First-principles data

According to DFT (PBEsol), VPd$_7$ (I4/mmm) (remark: without LO-TO splitting) has a top zone-centre optical mode of 230 cm^-1.
According to BLYP, K$_2$Li$_2$SSe (P4mm) (remark: without LO-TO splitting) has a top zone-centre optical mode of 370 cm^-1.
According to PET-OMAD-S (machine-learned potential), Ag$_2$CuAsTe$_4$ (I-4) (+1% biaxial strain in the (110) plane) (remark: without LO-TO splitting) has a top zone-centre optical mode of 192 cm^-1.
At the SevenNet-l3i5 (machine-learned potential) level, ZnAlPO (Pca2$_1$) (remark: without LO-TO splitting) shows a top zone-centre optical mode of 586 cm^-1.
At the PET-OMAD-S (machine-learned potential) level, LuIn$_2$Te$_2$S$_2$ (Cm) (remark: without LO-TO splitting) shows a top zone-centre optical mode of 238 cm^-1.
At the hybrid DFT (HSE06) level, PtIn$_2$ (Fm-3m) (remark: without LO-TO splitting) shows a top zone-centre optical mode of 137 cm^-1.
According to HSE12s, Y$_3$PdAg$_2$ (P-3m1) (on the lattice of Y3PdZn2) (remark: without LO-TO splitting) has a top zone-centre optical mode of 161 cm^-1.
At the DFT (r2SCAN) level, Ba2Zn4Bi3P (C222) (+3% biaxial strain in the (001) plane) (remark: without LO-TO splitting) shows a top zone-centre optical mode of 179 cm^-1.
At the DFT (r2SCAN) level, HfSnO$_4$ (Pmmm) (remark: without LO-TO splitting) shows a top zone-centre optical mode of 801 cm^-1.
According to hybrid DFT (HSE06), EuRhGa (P4/nmm) (remark: without LO-TO splitting) has a top zone-centre optical mode of 229 cm^-1.
According to DFT (r2SCAN), KSeO2F (P21/m) (-0.8% uniaxial strain along [100]) (remark: without LO-TO splitting) has a top zone-centre optical mode of 908 cm^-1.
At the DFT (PBEsol) level, InGa2N3 (P3m1) (remark: without LO-TO splitting) shows a top zone-centre optical mode of 708 cm^-1.
At the DFT (r2SCAN) level, K$_2$HfTeO$_6$ (Fm-3m) (remark: without LO-TO splitting) shows a top zone-centre optical mode of 849 cm^-1.
According to DFT (PBEsol), MnFeB$_2$ (Amm2) (+4.5% biaxial strain in the (001) plane) (remark: without LO-TO splitting) has a top zone-centre optical mode of 678 cm^-1.
At the DFT (PBEsol) level, Al$_4$P$_2$AsSb (Amm2) (+0.75% biaxial strain in the (001) plane) (remark: without LO-TO splitting) shows a top zone-centre optical mode of 407 cm^-1.
According to DFT (PBEsol), RbCu$_3$TeSe (P3m1) (remark: without LO-TO splitting) has a top zone-centre optical mode of 321 cm^-1.
At the SevenNet-l3i5 (machine-learned potential) level, Ba2CaRuSe6 (I4/m) (remark: without LO-TO splitting) shows a top zone-centre optical mode of 221 cm^-1.
At the PET-MAD-S 1.6+D3(BJ) (machine-learned potential) level, Cs2SrCaCl6 (Fm-3m) (remark: without LO-TO splitting) shows a top zone-centre optical mode of 277 cm^-1.
At the hybrid DFT (HSE06) level, MoSiGe (P3$_2$12) (+1.5% biaxial strain in the (0001) plane, other dimensions held) (remark: without LO-TO splitting) shows a top zone-centre optical mode of 361 cm^-1.
According to rVV10, 2H-tungsten ditelluride (+1.6% biaxial strain in the (0001) plane) (remark: without LO-TO splitting) has a top zone-centre optical mode of 227 cm^-1.
At the DFT (r2SCAN) level, Hf$_3$Si$_3$N$_8$ (R-3m) (remark: without LO-TO splitting) shows a top zone-centre optical mode of 916 cm^-1.
According to DFT (PBEsol), Ag2POF5 (Imm2) (remark: without LO-TO splitting) has a top zone-centre optical mode of 902 cm^-1.
At the MEAM (force field) level, CoPt$_8$ (I4/mmm) (+1.5% biaxial strain in the (001) plane, other dimensions held) (remark: without LO-TO splitting) shows a top zone-centre optical mode of 167 cm^-1.
According to PET-OMAD-S (machine-learned potential), LiTl (Pm-3m) (remark: without LO-TO splitting) has a top zone-centre optical mode of 258 cm^-1.
At the r2SCAN+D3(BJ) level, hafnium trisulfide (P2$_1$/m) (+3% uniaxial strain along [100], other dimensions held) (remark: without LO-TO splitting) shows a top zone-centre optical mode of 535 cm^-1. Experiment gives unstrained HfS3 (monoclinic P2_1/m, P21/m) a highest zone-centre phonon of 524 cm⁻¹ (single crystal, 300 K, Raman).
At the MACE-MPA-0 (machine-learned potential) level, CdHgO$_2$ (I-42d) (remark: without LO-TO splitting) shows a top zone-centre optical mode of 423 cm^-1.
According to DFT (PBEsol), CaNi4O8 (R-3m) (+1% biaxial strain in the (0001) plane) (remark: without LO-TO splitting) has a top zone-centre optical mode of 601 cm^-1.
According to DFT (r2SCAN), BaPtGa3 (I4mm) (remark: without LO-TO splitting) has a top zone-centre optical mode of 177 cm^-1.
At the DFT (PBEsol) level, Ta$_4$Nb$_3$ (I4/mmm) (remark: without LO-TO splitting) shows a top zone-centre optical mode of 199 cm^-1.
At the DFT (r2SCAN) level, Zr$_3$Pd$_4$As$_4$ (I-42m) (on the lattice of Zr3Pd4Sb4) (remark: without LO-TO splitting) shows a top zone-centre optical mode of 188 cm^-1.
According to hybrid DFT (HSE06), CsCl-type cobalt monosilicide (Pm-3m) (-0.5% uniaxial strain along [001]) (remark: without LO-TO splitting) has a top zone-centre optical mode of 278 cm^-1. Experiment gives unstrained CoSi (P213) a highest zone-centre phonon of 420 cm⁻¹ (single crystal, infrared reflectivity).
According to DFT (PBEsol), Rb$_2$PtF$_4$Cl$_2$ (I4/mmm) (remark: without LO-TO splitting) has a top zone-centre optical mode of 557 cm^-1.